Computed values

Calculations on Hg₂Zn₃S₂Te₃ [Imm2, No. 44] (uniaxially strained by -2% along [100]) with r²SCAN yield a mean atomic volume of 27.0 Å³ per atom.
With PET-MAD-S 1.6 (machine-learned potential), we obtain for CsRb2KI4 [Cmmm] a mean atomic volume of 50.8 Å³ per atom.
Calculations on Ca₂CuO₃ [Immm, No. 71] ((100) plane strained biaxially by +2%) with vdW-DF-cx yield a mean atomic volume of 12.8 Å³ per atom. In the lab, unstrained Ca2CuO3 (Immm) shows a volume of 12.56 Å³/atom (diffraction).
Calculations on B2 CoGa [Pm-3m] (+3% biaxial strain in the (111) plane) with r2SCAN-L yield a mean atomic volume of 12.1 Å³ per atom. In experiments on unstrained CoGa (Pm-3m), the volume is 11.92 Å³/atom (diffraction).
Calculations on Mg₂ScAu [F4̄3m, No. 216] with vdW-DF3-opt1 yield a mean atomic volume of 18.8 Å³ per atom.
With PET-OMat-S (machine-learned potential), we obtain for CoSnF₆ [R3̄, No. 148] a mean atomic volume of 14.5 Å³ per atom. Experimentally, it has a volume of 13.65 Å³/atom (diffraction).
Calculations on MoW₃ [Immm, No. 71] with HSE yield a mean atomic volume of 15.7 Å³ per atom.
With r²SCAN, we obtain for CsIrS₂ [P6₃/mmc, No. 194] a mean atomic volume of 22.4 Å³ per atom.
Calculations on YAgSeTe [R-3m] with r2SCAN+SOC yield a mean atomic volume of 27.3 Å³ per atom.
With BEEF-vdW, we obtain for NbRu5Si4 [P4/mmm] a mean atomic volume of 13.3 Å³ per atom.
Calculations on WMo₂Se₂Te₄ [P6̄m2, No. 187] ((0001) plane strained biaxially by -1.5%) with r2SCAN+rVV10 yield a mean atomic volume of 24.1 Å³ per atom.
Calculations on Ge₃Si₇ [R3m, No. 160] ((0001) plane strained biaxially by +1.5%) with HSE yield a mean atomic volume of 21.4 Å³ per atom.